crystal  symmetry  system  lab value  theory  remark  result
zinc-blende HgSe  F-43m  -  shear modulus = 14.8 GPa (isotropic average of measured elastic constants), C11 = 62.2 GPa (ultrasonic wave velocities), C12 = 46.4 GPa (ultrasonic), C44 = 22 GPa (at 300 K, by pulse-echo sound-velocity measurements), Poisson's ratio = 0.361 (isotropic average of measured elastic constants)  Stillinger-Weber (force field)  -  modulus of rigidity (Hill average) 18.81 GPa; E_VRH 50.32 GPa; elastic modulus C11 70.47 GPa; elastic modulus C12 42.16 GPa; elastic modulus C44 22.76 GPa; Hill-averaged Poisson ratio 0.337
monoclinic FeS4Ti2 (001) surface  C2/m, #12  10.0 Å film  -  LDA  doubtful  work function Φ 5.2 eV
Mo  Im-3m  (110) surface, 11.2 Å film  Mo (bcc, Im-3m): mean surface energy = 2.2 J/m²  LDA  -  surface energy γ 3.4 J m⁻²
AlBAs2  R3m  (11-20) surface, 5.5 Å film  -  LAK  -  computed bandgap energy 0.7 eV
WSeTe  P63mc  I substituting for Te, 1 in 8  -  PBE  doubtful: it includes the strain energy of another functional's geometry  ΔE_sub 1.4 eV
rhombohedral Bi2SeTe2  R3m, #160  atomically thin sheet, 2 layers  -  LDA  -  energy of cleavage 0.3 J m⁻²
Mo2W3  -  (100) slab, about 13 Å thick ({211} on the underlying cubic axes), with Ta for the outermost W  -  PBE+SOC  -  work function Φ 3.8 eV
rhombohedral AlGaGe2Li2  R3m, #160  neutral Al antisite on the Ga site, 24-atom cell  -  r2SCAN  -  computed widest band gap in the vicinity of the Fermi level 0.312 eV; computed ε(lowest unoccupied) − ε(highest occupied) 0.312 eV
monoclinic MgO3Si (100) surface  C2/m, #12  12.6 Å film  -  HSE06@PBE  -  conduction band minimum below the vacuum level 2.8 eV
orthorhombic Si2Zr (001) surface  Fddd, #70  4.5 Å film  Si2Zr (Cmcm): work function = 3.95 eV  RPBE  -  work function Φ 3.5 eV
rhombohedral OZr3  R-3c, #167  O-site P, 1 in 8  -  PBEsol  -  DOS within ~0.4 eV of E_F 0.667 states/eV per atom
Si2GeO6  C2  -  -  rSCAN  doubtful: it includes the strain energy of another functional's geometry  ΔE_f -2.5 eV/atom
CaS  R-3m  neutral Ca interstitial, under +1.2% of biaxial strain in the (111) plane, 32-atom cell, Ca-rich  -  PBE  -  E_f 4.2 eV
TiSiC2  R3m  neutral Ti vacancy, 28-atom cell, from the pure elements  -  r2SCAN  doubtful: it includes the strain energy of another functional's geometry  E_f 7.8 eV
trigonal CdCuS2  P3m1, #156  -  -  PBE  doubtful: it includes the strain energy of another functional's geometry  ΔE_f -0.3 eV/atom
tetragonal SiZr2 (101) surface  I4/mcm, #140  6.2 Å film  -  vdW-DF-cx  doubtful: it includes the strain energy of another functional's geometry  surface energy γ 2.4 J m⁻²